Compound	Space group	Case	observed	Functional	Remark	Result
WMo3	P2/m	-	-	SevenNet-l3i5 (machine-learned potential)	-	Voigt–Reuss–Hill shear modulus 53.67 GPa; polycrystalline Young's modulus (Hill) 151.3 GPa; Poisson's ratio (Hill) 0.410; longitudinal sound velocity vl (polycrystalline) 5.361 km/s; speed of sound (shear waves, polycrystal) 2.095 km/s; Debye temperature ΘD from the average sound velocity 280.5 K
rock salt LiF	-	-	shear modulus 45 GPa, Young's modulus 116 GPa (cubic, polycrystal, 293 K, isotropic average from single-crystal data), C11 114 GPa (single crystal, 298 K, adiabatic), C12 42 GPa (300 K), C44 63.64 GPa (NaCl type, single crystal, 298 K, adiabatic)	DFT-PBEsol	-	Voigt–Reuss–Hill shear modulus 53.75 GPa; polycrystalline Young's modulus (Hill) 130.0 GPa; c11 132.4 GPa; c12 45.50 GPa; c44 61.97 GPa; Γ-point frequency of the computational cell's topmost phonon branch 461.3 cm⁻¹
Al4RhIr3	No. 229	-	-	DFT-PBEsol	-	Voigt–Reuss–Hill shear modulus 115.0 GPa; polycrystalline Young's modulus (Hill) 297.1 GPa; Γ-point frequency of the computational cell's topmost phonon branch 347.6 cm⁻¹; formation energy referenced to the Pm-3m phases of IrAl and RhAl -2.044 meV per atom; Poisson's ratio (Hill) 0.292; longitudinal sound velocity vl (polycrystalline) 5.647 km/s
Heusler HfPd2Al	Fm-3m	at 16 GPa	-	PET-OMAD-S (machine-learned potential)	-	Voigt–Reuss–Hill shear modulus 37.75 GPa; polycrystalline Young's modulus (Hill) 107.4 GPa; c11 261.8 GPa; c12 214.7 GPa; c44 51.85 GPa; Poisson's ratio (Hill) 0.422
B2AsSb	P-4m2	+3.6% biaxial strain in the (001) plane	-	DFT-PBEsol	-	Voigt–Reuss–Hill shear modulus 93.75 GPa; polycrystalline Young's modulus (Hill) 212.1 GPa; c11 214.4 GPa; c12 13.56 GPa; c13 55.60 GPa
gamma-CuI	F-43m	-	C11 45.1 GPa (sphalerite), C12 30.7 GPa (sphalerite), C44 18.2 GPa (sphalerite)	PET-OMAD-S (machine-learned potential)	-	Voigt–Reuss–Hill shear modulus 15.21 GPa; polycrystalline Young's modulus (Hill) 41.34 GPa; c11 60.06 GPa; c12 43.18 GPa; c44 22.56 GPa; Poisson's ratio (Hill) 0.359
Si2CSn	No. 42	-	-	rev-vdW-DF2	-	Voigt–Reuss–Hill shear modulus 55.73 GPa; polycrystalline Young's modulus (Hill) 138.6 GPa; Poisson's ratio (Hill) 0.243; longitudinal sound velocity vl (polycrystalline) 6.367 km/s; speed of sound (shear waves, polycrystal) 3.709 km/s; Debye temperature ΘD from the average sound velocity 457.8 K
TiNbC	P3m1	-	-	PET-MAD-S 1.6 (machine-learned potential)	doubtful: the cell is unstable against strain in DFT	Voigt–Reuss–Hill shear modulus 43.14 GPa; polycrystalline Young's modulus (Hill) 119.1 GPa; c11 317.0 GPa; c12 84.00 GPa; c13 93.88 GPa; c33 313.8 GPa
Ti2VC3	I4/mmm	-	-	PET-OMAD-S (machine-learned potential)	-	Voigt–Reuss–Hill shear modulus 160.9 GPa; polycrystalline Young's modulus (Hill) 398.0 GPa; c11 465.0 GPa; c12 185.9 GPa; c13 105.9 GPa; c33 543.7 GPa
K4HF3	No. 221	-	-	PET-OMAD-S (machine-learned potential)	-	Voigt–Reuss–Hill shear modulus 15.77 GPa; polycrystalline Young's modulus (Hill) 39.35 GPa; Γ-point frequency of the computational cell's topmost phonon branch 653.6 cm⁻¹; formation energy referenced to the Fm-3m phases of KF and KH 3.317 meV per atom; Poisson's ratio (Hill) 0.247; longitudinal sound velocity vl (polycrystalline) 4.504 km/s
rhombohedral Sb	R-3m	at 0.5 GPa	Sb (R-3m) at ambient pressure: C11 99.4 GPa (single crystal, 298 K), C12 34.5 GPa (single crystal, 295 K), C13 26.4 GPa (single crystal, ultrasonic pulse echo); Sb (rhombohedral, R-3m) at ambient pressure: Young's modulus 78 GPa, C33 44.6 GPa (single crystal); Sb (trigonal, R-3m) at ambient pressure: shear modulus 20 GPa	DFT-PBEsol	-	Voigt–Reuss–Hill shear modulus 29.41 GPa; polycrystalline Young's modulus (Hill) 73.13 GPa; c11 102.7 GPa; c12 30.12 GPa; c13 30.73 GPa; c33 56.02 GPa
SnGe4Si	No. 119	-	-	PET-OMAD-S (machine-learned potential)	-	Voigt–Reuss–Hill shear modulus 32.13 GPa; polycrystalline Young's modulus (Hill) 82.03 GPa; c11 109.5 GPa; c12 27.80 GPa; c13 45.64 GPa; c33 92.91 GPa
ordered AgIn0.5Ga0.5Te2	No. 82	-	-	PET-OMAD-S (machine-learned potential)	-	Voigt–Reuss–Hill shear modulus 16.52 GPa; polycrystalline Young's modulus (Hill) 43.99 GPa; Γ-point frequency of the computational cell's topmost phonon branch 193.5 cm⁻¹; formation energy referenced to the I-42d phases of AgInTe2 and AgGaTe2 1.397 meV per atom; Poisson's ratio (Hill) 0.331; longitudinal sound velocity vl (polycrystalline) 3.308 km/s
CsCl-type CsI	Pm-3m	-	shear modulus 7.2 GPa, Young's modulus 18 GPa (cubic, polycrystal, 293 K), C11 27.37 GPa (single crystal, 4.2 K), C12 6.7 GPa (CsCl type, single crystal, 298 K), C44 6.2 GPa (single crystal, 293 K, ultrasonic)	DFT-PBEsol	-	Voigt–Reuss–Hill shear modulus 7.89 GPa; polycrystalline Young's modulus (Hill) 19.64 GPa; c11 24.85 GPa; c12 6.76 GPa; c44 7.21 GPa; Γ-point frequency of the computational cell's topmost phonon branch 67.03 cm⁻¹
antifluorite Be2B	Fm-3m	-	shear modulus 123 GPa (ceramic, ultrasonic velocity)	PET-OMAD-S (machine-learned potential)	-	Voigt–Reuss–Hill shear modulus 134.7 GPa; polycrystalline Young's modulus (Hill) 304.7 GPa; c11 274.4 GPa; c12 69.12 GPa; c44 161.6 GPa; Poisson's ratio (Hill) 0.131
zircon-type VLuO4	-	at 6 GPa	-	DFT-PBEsol	-	Voigt–Reuss–Hill shear modulus 57.35 GPa; polycrystalline Young's modulus (Hill) 155.2 GPa; c11 319.3 GPa; c12 78.34 GPa; c13 111.4 GPa
rock salt ScAs	No. 225	at 15 GPa	-	PET-OMAD-S (machine-learned potential)	-	Voigt–Reuss–Hill shear modulus 65.31 GPa; polycrystalline Young's modulus (Hill) 171.0 GPa; c11 359.9 GPa; c12 43.68 GPa; c44 32.62 GPa; Poisson's ratio (Hill) 0.309
zinc blende GaP	No. 216	-	shear modulus 56.5 GPa, Young's modulus 142 GPa, C11 141.2 GPa (zincblende, single crystal, 300 K, n-type, 1-8e16 cm-3), C12 62.53 GPa (single crystal, 300 K), C44 70.47 GPa (zincblende, single crystal, 300 K, n-type, 1-8e16 cm-3), Poisson's ratio 0.307 (zincblende)	PET-OMAD-S (machine-learned potential)	-	Voigt–Reuss–Hill shear modulus 45.04 GPa; polycrystalline Young's modulus (Hill) 113.4 GPa; c11 119.0 GPa; c12 58.14 GPa; c44 58.58 GPa; Poisson's ratio (Hill) 0.259
B2 AlIr	No. 221	-	-	PET-OMAD-S (machine-learned potential)	-	Voigt–Reuss–Hill shear modulus 113.7 GPa; polycrystalline Young's modulus (Hill) 292.3 GPa; c11 349.7 GPa; c12 165.8 GPa; c44 131.0 GPa; Γ-point frequency of the computational cell's topmost phonon branch 331.0 cm⁻¹
Heusler AlCu2Zr	No. 225	-	-	MACE-MPA-0 (machine-learned potential)	-	Voigt–Reuss–Hill shear modulus 58.80 GPa; polycrystalline Young's modulus (Hill) 154.0 GPa; c11 185.5 GPa; c12 109.0 GPa; c44 78.48 GPa; Poisson's ratio (Hill) 0.309
ordered Rb0.25K0.75Br	No. 221	-	-	PET-OMAD-S (machine-learned potential)	-	Voigt–Reuss–Hill shear modulus 7.59 GPa; polycrystalline Young's modulus (Hill) 19.43 GPa; Γ-point frequency of the computational cell's topmost phonon branch 110.3 cm⁻¹; formation energy referenced to the Fm-3m phases of KBr and RbBr 5.751 meV per atom; Poisson's ratio (Hill) 0.281; longitudinal sound velocity vl (polycrystalline) 2.896 km/s
YNiSb	F-43m	-	-	PET-OMAD-S (machine-learned potential)	-	Voigt–Reuss–Hill shear modulus 58.02 GPa; polycrystalline Young's modulus (Hill) 145.0 GPa; c11 196.9 GPa; c12 46.30 GPa; c44 48.69 GPa; Poisson's ratio (Hill) 0.250
wurtzite BN	-	-	Knoop hardness 3400 kgf/mm² (wurtzite), longitudinal speed of sound 16000 m/s (wurtzite, orientational average, inelastic X-ray scattering); BN (cubic, F-43m): shear modulus 409 GPa (isotropic average), Poisson's ratio 0.15; BN (α, P63/mmc): Young's modulus 84.83 GPa (ceramic, 298 K, hot-pressed, parallel to pressing direction)	PET-OMAD-S (machine-learned potential)	-	Voigt–Reuss–Hill shear modulus 359.4 GPa; polycrystalline Young's modulus (Hill) 812.1 GPa; total energy per atom referenced to the zinc-blende (B3) structure 21.87 meV per atom; Poisson's ratio (Hill) 0.130; empirically predicted hardness HV 54.27 GPa; longitudinal sound velocity vl (polycrystalline) 15.52 km/s
fcc Al	-	-	shear modulus 27 GPa (99.5% pure), Young's modulus 70 GPa (thin rod), C11 108 GPa (fcc), C12 61.9 GPa (0 K, adiabatic), C44 28.3 GPa (fcc, single crystal)	PET-OMAD-S (machine-learned potential)	-	Voigt–Reuss–Hill shear modulus 37.25 GPa; polycrystalline Young's modulus (Hill) 96.99 GPa; c11 122.0 GPa; c12 61.32 GPa; c44 42.71 GPa; Γ-point frequency of the computational cell's topmost phonon branch 324.1 cm⁻¹